First-principles data

In experiments on unstrained TiO2 (I41/amd), the volume is 11.36 Å³/atom (diffraction).
Task: estimate the PBEsol result for anatase TiO2 (I41/amd, No. 141) (+2% (100) biaxial strain).
Answer: atomic volume 11.6 A^3/atom

Task: estimate the PBEsol result for triclinic RbCdIrBrCl5 (P1, No. 1).
Answer: atomic volume 29.9 A^3/atom

Q: What does PET-OMAD-S+D3(BJ) (machine-learned potential) give for orthorhombic ordered BaS0.25Se0.75 (Cmmm, No. 65) (-1.2% (100) biaxial strain)?
A: The atomic volume is 32.6 A^3/atom.

Task: estimate the SevenNet-l3i5 (machine-learned potential) result for hexagonal intermetallic TaAl2 (P6/mmm, No. 191).
Answer: atomic volume 16.1 A^3/atom

In experiments on unstrained ZnS (4-layer polytype, P63mc), the volume is 19.81 Å³/atom (diffraction).
Q: What does Stillinger-Weber (force field) give for 4H-ZnS (ε_[0001] = -1%, uniaxial)?
A: The atomic volume is 19.7 A^3/atom.

Task: estimate the PBEsol result for hexagonal SrMgNI (P-6m2, No. 187).
Answer: atomic volume 21.4 A^3/atom

Task: estimate the BEEF-vdW result for tetragonal intermetallic MgHfPd (P4/nmm, No. 129).
Answer: atomic volume 18.9 A^3/atom

Task: estimate the r2SCAN+D3(BJ)-ATM result for cubic Fr2AgBiBr6 (francium silver bismuth bromide) (Fm-3m, No. 225).
Answer: atomic volume 36.2 A^3/atom

Q: What does vdW-DF3-opt2 give for hexagonal CsAgS (cesium silver sulfide) (P63/mmc, No. 194)?
A: The atomic volume is 28.9 A^3/atom.

Q: What does PBEsol give for orthorhombic intermetallic Ru3Ni2 (Cmmm, No. 65)?
A: The atomic volume is 12.3 A^3/atom.

Q: What does r2SCAN give for monoclinic RbNaTl2BrCl3 (Pm, No. 6)?
A: The atomic volume is 32.9 A^3/atom.

In the lab, IrO2 (P42/mnm) shows a volume of 10.68 Å³/atom (diffraction).
Task: estimate the LDA result for rutile-type IrO2.
Answer: atomic volume 10.3 A^3/atom